- Ba2In2O5 (No. 46), +2% axial strain along [100] at fixed cross-section: WC (remark: doubtful) directionally averaged hole effective mass (harmonic mean) 0.746 m_e
- LaBi2AlO6 (R3): PBEsol (remark: doubtful) directionally averaged hole effective mass (harmonic mean) 2.457 m_e
- Ba3ZrTi2O9 (No. 25), at p = 6 GPa: r2SCAN+rVV10 (remark: doubtful) directionally averaged hole effective mass (harmonic mean) 1.294 m_e
- SnSi3C4 (No. 38), +1.6% axial strain along [100] at fixed cross-section: PBEsol directionally averaged hole effective mass (harmonic mean) 0.449 m_e, strain energy 3.711 meV/atom, tension-positive uniaxial stress 6.385 GPa
- HfTiO4 (No. 119), (001) in-plane biaxial strain of +2.4%: r²SCAN directionally averaged hole effective mass (harmonic mean) 2.148 m_e
- α-MnSO4: PBEsol directionally averaged hole effective mass (harmonic mean) 1.228 m_e, largest atomic spin magnetic moment 4.520 μ_B; vs expt.: ordered moment 4.8 μB (for Mn, at 4.2 K, by neutron diffraction, on a polycrystal)
- ZrTiN2O (No. 9), (001) in-plane biaxial strain of -3%: PBE directionally averaged hole effective mass (harmonic mean) 1.787 m_e, strain energy 28.21 meV/atom, ⟨σ_∥⟩ (tension positive) -12.99 GPa
- Ba2NF (P-3m1), +3% biaxial strain in the (0001) plane: GLLB-SC (remark: doubtful) directionally averaged hole effective mass (harmonic mean) 3.225 m_e